First-principles data

Within PET-OMat-S (machine-learned potential), ordered W$_{0.5}$Mo$_{0.5}$O$_3$ in P4/mmm, no. 123 is found to have a V/N of 14.1 Å³ per atom.

Within PBE+U, GdCr4Cu3O12 in Immm is found to have a V/N of 10.2 Å³ per atom.

Cd$_3$Hf$_2$O$_9$Sn in P3m1, no. 156 was studied in MACE-MPA-0 (machine-learned potential), where its V/N equals 13.8 Å³ per atom.

Within PET-MAD-S 1.6 (machine-learned potential), AlHf in P4/mmm, no. 123 (remark: without LO-TO splitting) is found to have a highest Γ-point phonon frequency of 291 cm⁻¹.

Within HSE06@PBE, rhombohedral perovskite KNbO$_3$ (under biaxial strain of +0.8% in the (0001) plane) is found to have a theoretical E$_g$^dir of 5.289 eV.

AsClTa in P$\bar{6}$m2, no. 187 (ordered, space group P$\bar{6}$m2, 33% unlike pairs) was studied in PBE, where its electronic DOS in a window of about ±0.4 eV centered on the Fermi energy equals 0.476 states/eV per atom.

Within PET-OMAD-S (machine-learned potential), TiMo7 in P2/m (+1.8% shear strain between [100] and [010]) is found to have a strain energy E$_s$ of 1.503 meV atom⁻¹ and a shear stress σ$_s$ of 1.765 GPa.

CrHfSb$_2$ in P$\bar{3}$m1, no. 164 (under biaxial strain of +2% in the (0001) plane) was studied in PBEsol, where its relative change in the (0001) interplanar spacing equals -2.696 %.

SSeSn in Cc, no. 9 (+1.6% [010] uniaxial strain) was studied in MACE-MPA-0 (machine-learned potential), where its strain energy E$_s$ equals 0.217 meV atom⁻¹ and its uniaxial normal stress (compression negative) equals 0.137 GPa.

Within GFN1-xTB (tight binding), ordered MoS$_{0.25}$Se$_{1.75}$ in Cm, no. 8 (under biaxial strain of +1.6% in the (100) plane) is found to have a harmonic average of the effective mass of holes over crystal directions of 1.231 m_0, a strain energy E$_s$ of 4.937 meV atom⁻¹ and an average in-plane normal stress (+ tensile, − compressive) of 2.403 GPa.

Within PBEsol, wurtzite AlP is found to have a modulus of rigidity (Hill average) of 43.96 GPa, a VRH Young's modulus of 112.8 GPa, a relative energy vs. the sphalerite-type polymorph of 2.96 meV atom⁻¹, a Poisson's ratio (Voigt–Reuss–Hill average) of 0.283 and an empirically predicted hardness H$_V$ of 6.638 GPa. Experimentally, AlP (F-43m) has a microindentation hardness of 5.5 GPa.

Within r2SCAN, CuFe in P$\bar{6}$m2, no. 187 is found to have a net magnetic moment μ of 1.40 μB/atom. Measurements on CuFe (alloy, Fm-3m) find a saturation moment per atom of 1.162 μB (0 K, saturation magnetization).

Ge2STe in Pm (+0.8% biaxial strain in the (001) plane) was studied in PBE, where its a-axis lattice constant equals 4.384 Å, its cell length b equals 4.038 Å, its c equals 5.999 Å, its volumetric mass density equals 4.801 g cm⁻³, its ⟨d$_{NN}$⟩ equals 2.565 Å and its distance from germanium to the closest atom in its first coordination shell equals 2.432 Å.

Within PET-OMat-S (machine-learned potential), Al5P3As2 in R3m is found to have a modulus of rigidity (Hill average) of 43.43 GPa, a VRH Young's modulus of 109.3 GPa, a C$_{11}$ of 141.3 GPa, a C$_{12}$ of 47.18 GPa, a C$_{13}$ of 37.84 GPa and a C$_{33}$ of 151.0 GPa.

Within PBE, Co$_4$Ge$_7$Hf$_4$ in I4/mmm, no. 139 (under biaxial strain of +1% in the (001) plane) is found to have a theoretical bandgap energy of 0.00 eV.

ordered Hf$_{0.25}$Zr$_{0.75}$C in Pm$\bar{3}$m, no. 221 (+2% [111] uniaxial strain) was studied in LAK, where its electronic DOS in a window of about ±0.2 eV centered on the Fermi energy equals 0.098 states/eV per atom.

HfO$_3$SZr in Pmm2, no. 25 was studied in PBE (remark: doubtful: it relaxed to a cell whose proportions differ from the given one's by over 8%), where its V/N equals 17.3 Å³ per atom.

V4CN3 in Pm-3m (-2.4% uniaxial strain along [001]) was studied in r2SCAN (remark: doubtful), where its strain energy E$_s$ equals 11.72 meV atom⁻¹.

Within optB88-vdW, ordered Ge$_{1.5}$Si$_{1.5}$N$_4$ in P$\bar{6}$, no. 174 is found to have an electron band mass of 0.36 m_0.

HfSn3Se8 in P2/m was studied in PBE+D3(BJ), where its theoretical bandgap energy equals 0.00 eV.

Within mBJ, AgHgPS$_3$ in Cc, no. 9 is found to have an electron band mass of 0.56 m_0.

Within PBEsol, MoCr3 in Cmmm is found to have a V/N of 12.3 Å³ per atom.

Co$_9$Fe in Amm2, no. 38 (external pressure of 3 GPa) was studied in PBE, where its electronic DOS in a window of about ±0.2 eV centered on the Fermi energy equals 0.921 states/eV per atom, its spin polarisation in the vicinity of the Fermi level equals -64.35 % and its maximum local spin moment equals 2.476 μB.

ordered W$_{0.5}$Mo$_{0.5}$Se$_2$ in P$\bar{6}$m2, no. 187 (under biaxial strain of +1% in the (0001) plane) was studied in PET-MAD-S 1.6+D3(BJ) (machine-learned potential), where its V/N equals 21.1 Å³ per atom.